Experimentally, In2Li2Se6Si (Cc) has an optical gap of 2.54 eV (at an unstated temperature). In2Li2Se6Si (space group Cc) was studied in HSE06, where its computed bandgap energy equals 2.51 eV. Within RPA, MgIn2S4 (space group Imma) (on the r2SCAN structure) is found to have a bulk elastic modulus of 80 GPa. Experiment gives LaPt2 (Fd-3m) a = 7.755 Å (diffraction). Within BEEF-vdW, C15 LaPt2 (space group Fd-3m) is found to have a lattice parameter a of 7.916 Å. NaClO3 (space group P213) was studied in HSEsol, where its computed minimum direct energy gap equals 7.64 eV.